Calculated properties

HSE06@PBE run on TlSe-type thallium indium disulfide(100) surface, 3.9 Å thick finished: calculated smallest direct gap = 2.133 eV [lab value: bulk TlInS2 (monoclinic layered, C2/c): smallest direct gap 2.28 eV (300 K, optical measurements)]